1. Gd2ZnS4 (Pc): PBE mean atomic volume 22.2 Å³ per atom
2. Ce3B2N4 (Immm): r2SCAN mean atomic volume 12.9 Å³ per atom; vs experimental value: volume 13.40 Å³/atom (diffraction)
3. GeI4 (I-43m): r²SCAN+rVV10 mean atomic volume 49.3 Å³ per atom; vs experimental value: GeI4 (Pa-3): volume 42.02 Å³/atom (diffraction)
4. Cs2KSb (F-43m): r2SCAN mean atomic volume 44.9 Å³ per atom
5. Sm3Tl5 (Cmmm): r2SCAN mean atomic volume 27.8 Å³ per atom
6. RbLiBeCl4 (I222): PBE mean atomic volume 28.2 Å³ per atom
7. Pb2(SO4)F2 (C2/c): r2SCAN mean atomic volume 14.5 Å³ per atom; vs experimental value: volume 14.53 Å³/atom (diffraction)
8. YNiSb (R-3m), treated as non-magnetic: r2SCAN mean atomic volume 21.6 Å³ per atom; vs experimental value: YNiSb (F-43m): volume 20.96 Å³/atom (diffraction)
9. ErS2 (P4/nmm): PBEsol mean atomic volume 18.4 Å³ per atom
10. CsNaFe2S4 (P2_1): r2SCAN mean atomic volume 25.4 Å³ per atom
11. CeB2C (R-3m): r2SCAN mean atomic volume 11.9 Å³ per atom; vs experimental value: volume 11.85 Å³/atom (diffraction)
12. Li3VO4 (P6_3mc): r2SCAN mean atomic volume 10.4 Å³ per atom; vs experimental value: Li3VO4 (Pmn21): volume 10.65 Å³/atom (diffraction)